| compound | symmetry | case | experiment | method | cell volume per atom [Å³ per atom] |
|---|---|---|---|---|---|
| TlNbO3 | Fd-3m | - | - | r²SCAN | 15.2 |
| RbTeO2F | Cm | - | - | r²SCAN | 19.7 |
| HgScO2 | R-3m | - | - | r²SCAN+rVV10 | 14.6 |
| rock-salt ScS | Fm-3m | - | volume = 17.23 Å³/atom (diffraction) | GGA-PBEsol | 17.0 |
| Ba3SiO | P63/m | - | - | HSE | 30.9 |
| CaLu2C6 | C2/m | non-spin-polarized | - | r²SCAN | 13.4 |
| CaAs | Fm-3m | - | CaAs (P-62m): volume = 26.39 Å³/atom (diffraction) | r²SCAN | 27.0 |
| ZnBe4S5 | Cm | - | - | HSE | 15.3 |
| LaAlSn | Cmcm | - | - | r²SCAN | 26.6 |
| BaAuAs | P63/mmc | - | - | r²SCAN+rVV10 | 27.0 |
| Ga2NbSbO8 | P2 | - | - | r²SCAN | 10.6 |
| hexagonal Ge2Sb2Te5 | P-3m1 | - | - | optB86b-vdW | 30.0 |
| AlS | P-3m1 | - | - | r²SCAN+rVV10 | 21.9 |
| Ca3GaN3 | Cm | - | - | r²SCAN | 15.2 |
| hexagonal LaBr3 | P63/m | - | volume = 30.98 Å³/atom (diffraction) | r²SCAN | 31.8 |
| TlCuMnS2 | I-4m2 | - | - | r²SCAN | 20.6 |
| rhombohedral graphitic C3N4 | R3m | - | - | r²SCAN+rVV10 | 8.7 |
| Na2BaNiSi3 | Cmcm | - | - | r²SCAN+rVV10 | 23.6 |
| LiBeB | P21/m | - | - | r²SCAN | 10.6 |
| Li2LuGa | Fm-3m | - | - | r²SCAN | 16.8 |
| YCu4Zn | P-6m2 | - | - | GGA-PBE | 15.4 |
| Li2MgIrGe | R3m | - | - | r²SCAN | 14.7 |
| Hg5Cl4 | C2/m | - | - | r²SCAN+rVV10 | 26.6 |
| Eu2SnF6 | P-3m1 | - | - | r²SCAN+rVV10 | 16.1 |
| ZnHf(CN2)3 | P-6c2 | - | - | r²SCAN | 13.1 |
| Cu2MgSiSe4 | Pmn21 | - | volume = 21.98 Å³/atom (293 K, diffraction) | r²SCAN | 22.0 |
| Li2GeBr4 | Fmm2 | - | - | r²SCAN | 25.3 |
| CaNiF6 | R-3 | - | - | r²SCAN+U | 11.0 |
| Rb2MoSe4 | P21/m | - | - | r²SCAN+rVV10 | 32.9 |
| Pb7O(BO3)(CO3)3(OH)3 | P63mc | - | volume = 14.21 Å³/atom (298 K, diffraction) | r²SCAN+rVV10 | 13.6 |
| Ta2WB6 | P6/mmm | - | - | rev-vdW-DF2 | 9.0 |
| Ba2Rh3Ir | R-3m | - | - | r²SCAN | 20.3 |